{"compound": "post-perovskite magnesium metagermanate", "system": "+1% biaxial strain parallel to (001), zero out-of-plane strain", "method": "TASK", "computed minimum direct band gap [eV]": 4.494, "expt.": "unstrained MgGeO3 (Pbca): optical gap = 5.68 eV (polycrystal, 295 K, diffuse reflectance)"}
{"compound": "ordered ZnS0.5Se0.25Te0.25", "space_group": "Pm", "system": "-0.8% (001) biaxial strain", "method": "HSE", "computed minimum direct band gap [eV]": 1.640, "hole effective mass (harmonic mean over directions) [mₑ]": 0.335, "strain energy [meV atom⁻¹]": 1.060, "mean in-plane normal stress in the tension-positive convention [GPa]": -0.939}
{"compound": "Ag2Bi2O2SSe", "space_group": "P4mm", "method": "HSE06+D3", "computed minimum direct band gap [eV]": 1.547}
{"compound": "FeIn3", "space_group": "P42/mnm", "method": "HSE", "remark": "doubtful: a missing or small moment may come from starting with too little spin, or none", "computed minimum direct band gap [eV]": 0.862, "Hill-averaged shear modulus G_H [GPa]": 54.63, "Hill-averaged Young's modulus [GPa]": 135.8, "elastic constant C11 [GPa]": 159.9, "elastic constant C12 [GPa]": 52.82, "elastic constant C13 [GPa]": 62.47}
{"compound": "Pb2Sb2Te3S2", "space_group": "Cm", "method": "HSE", "computed minimum direct band gap [eV]": 0.572}
{"compound": "bismuth oxysulfide", "space_group": "Pnnm", "system": "+1.5% biaxial strain parallel to (100), zero out-of-plane strain", "method": "GGA-PBEsol", "computed minimum direct band gap [eV]": 1.121}
{"compound": "Hf3Br2Cl4", "space_group": "P3m1", "method": "HSE06+D3", "computed minimum direct band gap [eV]": 2.134}
{"compound": "zirconium ditelluride", "space_group": "I-42d", "method": "M06-HF", "computed minimum direct band gap [eV]": 6.121}